Lattice constant a: theory against experiment

Li2AgAl (F-43m). Calculations give 6.306 Å with PBE, 6.227 Å with PBEsol and 6.252 Å with r²SCAN. Experiment gives 6.35 Å.

Bi2Ge3O9 (P63/m). Calculations give 7.046 Å with PBE0, 6.951 Å with PBEsol, 6.845 Å with LDA, 7.051 Å with HSE06 and 7.098 Å with PBE. Measurements give 7.006 Å (diffraction).

Eu3Ni4Ga4 (I-43m). Calculations give 7.524 Å with PBE+U. Experiment gives 7.501 Å (Na3Pt4Ge4 type) and 7.505 Å (diffraction).

Rb2PdI6 (Fm-3m). Calculations give 11.04 Å with PBEsol and 11.33 Å with r²SCAN. Measurements give 11.185 Å (diffraction).